C3H3AgN2 (Pbca): calculated and measured properties

Volume
- calculated, r2SCAN+rVV10: 10.77 Å³/atom
- lab: 11.54 Å³/atom (293 K, diffraction)